When Sc2O3 (R-3c) is calculated with PET-MAD-S 1.6 (machine-learned potential), the atomic volume is 11.7 Å³ per atom. In the lab, Sc2O3 (Ia-3) shows a volume of 11.96 Å³/atom (diffraction). We ran GGA-PBEsol on Cu2PdSc (No. 123) and found that its atomic volume is 14.4 Å³ per atom. When AlGa3N4 (No. 221) is calculated with GFN1-xTB (tight binding), the atomic volume is 10.9 Å³ per atom. We ran GFN1-xTB (tight binding) on C2N3Ti5 (No. 166) (+2% biaxial strain parallel to (0001)) and found that its atomic volume is 9.7 Å³ per atom. We ran PET-OMAD-S+D3(BJ) (machine-learned potential) on HgMg2SeTe2 (No. 156) and found that its atomic volume is 30.1 Å³ per atom. When Hg2SeTe (No. 156) (+2% [11-20] uniaxial strain) is calculated with Stillinger-Weber (force field), the atomic volume is 31.0 Å³ per atom. When GaN8Sc6Y (No. 12) is calculated with GGA-PBE, the atomic volume is 11.8 Å³ per atom. We ran WC on vacancy-ordered double perovskite cesium hexachloroplatinate(IV) and found that its atomic volume is 27.7 Å³ per atom. When it is measured, the volume is 29.41 Å³/atom (diffraction). When K8LiAlP4 (C2/m) (+1.5% biaxial strain in the (010) plane) is calculated with SevenNet-l3i5 (machine-learned potential), the atomic volume is 37.9 Å³ per atom. We ran PET-OMAD-S (machine-learned potential) on rock-salt zinc monoxide (No. 225) (+4.5% biaxial strain parallel to (001)) and found that its atomic volume is 10.1 Å³ per atom. Experimentally, unstrained ZnO (P63mc) has a volume of 11.90 Å³/atom (293 K, diffraction). When NiCdGa4Bi4 (C222) (at 3 GPa) is calculated with GGA-PBEsol, the atomic volume is 22.8 Å³ per atom. When GeSi3TaW (No. 38) is calculated with r2SCAN meta-GGA, the atomic volume is 14.4 Å³ per atom. When GeSi2O6 (C222) (-0.5% uniaxial strain along [100]) is calculated with r2SCAN meta-GGA, the atomic volume is 14.5 Å³ per atom. We ran GGA-PBE on Hf3N4Nb (No. 123) and found that its atomic volume is 11.5 Å³ per atom. We ran PET-OMat-S (machine-learned potential) on Sn3Ge3N8 (Pm) (-0.75% biaxial strain in the (001) plane) and found that its atomic volume is 14.5 Å³ per atom. We ran optB86b-vdW on Al4Ba (No. 139) (under an applied pressure of 4 GPa) and found that its atomic volume is 22.0 Å³ per atom.